DFT results

[PBEsol+DMFT] rutile-type RuO2: theoretical E_g = 0.0 eV; vs measured: band gap = 0 eV (rutile, metallic, no gap)
[PBEsol] Rh3Ir [I4/mmm]: theoretical E_g = 0.0 eV
[HSE06] Au3InBiSb [Cmme], 2 + 2 superlattice: theoretical E_g = 0.0 eV
[LDA] cristobalite-type GeO2 [P41212, tetragonal]: theoretical E_g = 3.3 eV; vs measured: GeO2 (rutile, P42/mnm): band gap = 4.68 eV (10 K, optical absorption)
[r²SCAN-L] tetragonal YSc2Pd3 [P4/mmm, tetragonal]: theoretical E_g = 0.0 eV
[HSE06] tetragonal Pd2AlGa [P4/mmm, tetragonal], (2+2) SL: theoretical E_g = 0.0 eV
[r2SCAN] rhombohedral Cu3Ni3C2 [R32, rhombohedral], (1+1) SL: theoretical E_g = 0.0 eV
[HSE06] Mg2LiY [P4/mmm], 2 + 2 superlattice: theoretical E_g = 0.0 eV
[BEEF-vdW] orthorhombic CrFeIrPt [Pmm2, orthorhombic], (1+1) SL (remark: not the ground state): theoretical E_g = 0.0 eV
[HSE12s] orthorhombic TbYCuInC [Pmm2, orthorhombic], (2+2) SL: theoretical E_g = 0.0 eV
[rMS-RPBEl] monoclinic Cs2BiSbTe4 [Pm, monoclinic], (1+1) SL: theoretical E_g = 0.7 eV
[HSE06] tetragonal TiMoCu [P4/nmm, tetragonal]: theoretical E_g = 0.0 eV
[MN15] triclinic InAl2GaAsPSb2 [P1, triclinic], (1+1) SL: theoretical E_g = 2.8 eV
[AM05] tetragonal TiPtNiCd [I-4m2, tetragonal]: theoretical E_g = 0.0 eV
[HSE06] tetragonal CaCdSi2O6 [P4/mmm, tetragonal], (1+1) SL: theoretical E_g = 4.2 eV
[HSEsol] CrMoP2 [P-6m2], 4 + 4 superlattice: theoretical E_g = 0.0 eV
[r²SCAN+rVV10+SOC] orthorhombic NbW3 [Immm, orthorhombic]: theoretical E_g = 0.0 eV
[PBEsol] BaSrCa2Ag2 [C2/m], 2 + 2 superlattice: theoretical E_g = 0.0 eV
[PBEsol] rutile SnO2 [P42/mnm]: theoretical E_g = 0.9 eV; vs measured: band gap = 3.7 eV (rutile, 0 K)
[r²SCAN+SOC] tetragonal NiAu2Zn [P4/mmm, tetragonal]: theoretical E_g = 0.0 eV
[PBEsol+D3] Cd4MgHgSe4Te2 [Pmn21], 2 + 2 superlattice: theoretical E_g = 0.6 eV
[optPBE-vdW] Ba2SbSnP [P21/m]: theoretical E_g = 0.0 eV
[HSE06] VPdIr2Pt2 [C2/m], 1 + 1 superlattice: theoretical E_g = 0.0 eV
[HSE06] ZnSe: theoretical E_g = 2.3 eV; vs measured: band gap = 2.7 eV (p-type)
[HSE06+D3(BJ)] monoclinic Zr4TeSSe6 [Pm, monoclinic]: theoretical E_g = 0.4 eV
[PBEsol+SOC] tetragonal CaCoSn [P4/nmm, tetragonal]: theoretical E_g = 0.0 eV
[PBEsol] tetragonal TiCoPdIn [P4/nmm, tetragonal]: theoretical E_g = 0.0 eV
[r²SCANh] BaSrSn2N4 [I-4], 1 + 1 superlattice: theoretical E_g = 2.4 eV
[PBEsol+DMFT] tetragonal ScHfRuCo [P4mm, tetragonal]: theoretical E_g = 0.0 eV
[LDA] hexagonal TiZnGa [P63/mmc, hexagonal]: theoretical E_g = 0.0 eV
[N12-SX] trigonal SrCaAu2Bi2 [P3m1, trigonal], (1+1) SL: theoretical E_g = 0.0 eV
[PBEsol] Zr4RuRh3 [Amm2]: theoretical E_g = 0.0 eV